{"compound": "O3-cobalt dioxide", "method": "HSE06+D3(BJ)", "remark": "doubtful", "theoretical band-gap energy [eV]": 2.41}
{"compound": "monoclinic lead hafnate", "space_group": "P21/m, no. 11", "method": "TPSS", "cell volume per atom [Å^3/atom]": 15.1, "experiment": "PbHfO3 (Pbam): volume 14.10 Å³/atom (100 K, diffraction)"}
{"compound": "trigonal MgCd2Zn3O6", "space_group": "P3m1, no. 156", "method": "B3LYP", "theoretical E_g (direct) [eV]": 1.777}
{"compound": "tetragonal Ta5Pt2", "space_group": "I4/mmm, no. 139", "method": "SOGGA", "min. optical phonon freq. at Γ (imag. as negative) [cm-1]": 69.49}
{"compound": "cubic barium aluminum tantalate", "space_group": "Fm-3m, no. 225", "system": "at 4 GPa", "method": "GGA-PBEsol", "remark": "without LO-TO splitting", "top zone-centre optical mode [cm-1]": 807}
{"compound": "AgCo4Sn", "space_group": "F-43m", "method": "PBEsol+SOC", "net magnetization [μB/atom]": 0.97}
{"compound": "trigonal PdAuAgSn2", "space_group": "P3m1, no. 156", "system": "on the lattice of PdAuCuSn2", "method": "r²SCAN", "mean nearest-neighbour distance [Å]": 2.676, "average nearest-neighbor distance at the 11-coordinate Ag site [Å]": 2.839}
{"compound": "tetragonal YTiCu2", "space_group": "P4/mmm, no. 123", "method": "GGA-PBEsol", "bulk modulus B_0 [GPa]": 103}
{"compound": "tetragonal B3N2P", "space_group": "I-4m2, no. 119", "method": "r²SCAN", "theoretical E_g (direct) [eV]": 1.986}
{"compound": "Fr6Te2SeS", "space_group": "P3", "method": "DD-RSH-CAM", "theoretical E_g (direct) [eV]": 3.342}
{"compound": "rhombohedral Na2Ga2S3Se", "space_group": "R3m, no. 160", "method": "r²SCAN+D3(BJ)", "crystal density [g/cc]": 2.960, "mean nearest-neighbour distance [Å]": 2.485, "lattice parameter a [Å]": 3.789, "cell length c [Å]": 48.79, "average nearest-neighbor distance at the 4-coordinate Na site [Å]": 2.804}
{"compound": "triclinic AsSBr", "space_group": "P-1, no. 2", "method": "LDA", "remark": "doubtful", "conduction-band effective mass [m0]": 0.37}
{"compound": "trigonal TiWCrC3", "space_group": "P3m1, no. 156", "system": "on the lattice of TiWTaC3", "method": "GGA-PBEsol", "min. optical phonon freq. at Γ (imag. as negative) [cm-1]": 66.56}
{"compound": "orthorhombic TiTaCo2Si2", "space_group": "Amm2, no. 38", "system": "-3.6% biaxial strain in the (010) plane", "method": "r²SCAN+SOC", "cell volume per atom [Å^3/atom]": 12.8}
{"compound": "cubic HgPb3S4", "space_group": "P-43m, no. 215", "method": "r²SCAN", "crystal density [g/cc]": 5.938, "mean nearest-neighbour distance [Å]": 2.693, "lattice parameter a [Å]": 6.429, "mean interatomic distance between mercury and its 4 nearest neighbouring atoms [Å]": 2.598, "mean interatomic distance between lead and its 4 nearest neighbouring atoms [Å]": 2.851}
{"compound": "Nb3VSe10", "space_group": "P1", "method": "GGA-PBEsol", "mean interatomic distance between vanadium and its 6 nearest neighbouring atoms [Å]": 2.452}
{"compound": "CrB-type niobium monoboride", "system": "-0.8% biaxial strain in the (001) plane", "method": "r²SCAN+D3(BJ)", "cell volume per atom [Å^3/atom]": 11.1, "experiment": "unstrained NbB (Cmcm): volume 11.39 Å³/atom (diffraction)"}
{"compound": "hexagonal Ti2Al", "space_group": "P63/mmc, no. 194", "method": "HSE", "density of states within about 0.2 eV of the Fermi energy [states/eV per atom]": 0.606}
{"compound": "SC16 GaAs", "space_group": "Pa-3", "method": "GFN1-xTB (tight binding)", "cell volume per atom [Å^3/atom]": 22.1, "experiment": "GaAs (F-43m): volume 22.59 Å³/atom (diffraction)"}
{"compound": "tetragonal lithium orthovanadate", "space_group": "I-42m, no. 121", "method": "HSE", "formation energy [eV/atom]": -2.44}
{"compound": "2H-AuAlO2", "method": "HSE", "min. optical phonon freq. at Γ (imag. as negative) [cm-1]": 60.23}
{"compound": "tetragonal Zr2TiGa", "space_group": "P4/mmm, no. 123", "system": "on the lattice of Zr2TiSn", "method": "HSE", "remark": "doubtful", "average Fermi velocity [10⁵ m/s]": 3.209}
{"compound": "cubic MgHf3N4", "space_group": "Pm-3m, no. 221", "method": "HSE12s", "bulk modulus B_0 [GPa]": 270}
{"compound": "tetragonal RuCo2Ga3", "space_group": "P4/mmm, no. 123", "method": "GGA-PBEsol", "remark": "without LO-TO splitting", "top zone-centre optical mode [cm-1]": 263}